HSE06@PBE run on argutite (germanium dioxide), (001)-plane biaxial strain: -0.8% finished: theoretical energy gap = 4.01 eV; vs observed: unstrained GeO2 (rutile, P42/mnm): band gap = 4.68 eV
PBE0@PBE run on ZrSiO4 in I41/amd finished: theoretical energy gap = 7.49 eV; vs observed: band gap = 7.1 eV (estimate from synchrotron-excited luminescence spectra)
mBJ run on GeC5Si2 in No. 8, -1% uniaxial strain parallel to [100] finished: theoretical energy gap = 2.04 eV
DFT-PBE run on HfTiFe2H2 in No. 38, (001)-plane biaxial strain: -0.8% finished: theoretical energy gap = 0.00 eV
HSE06@PBE run on Al2InGaO6 in No. 164, +1.6% biaxial strain in (0001), no Poisson relaxation finished: theoretical energy gap = 3.77 eV
DFT-HSE06 run on cassiterite (tin dioxide), +1.6% uniaxial strain parallel to [001] finished: theoretical energy gap = 2.72 eV; vs observed: unstrained SnO2 (P42/mnm): band gap = 3.5 eV (approximate)
DFT-HSE06 run on hexagonal Na3Sb in P63/mmc finished: theoretical energy gap = 1.08 eV; vs observed: band gap = 1.1 eV (α)
DFT-HSE06 run on Ba2TiSnO6 in No. 25 finished: theoretical energy gap = 3.77 eV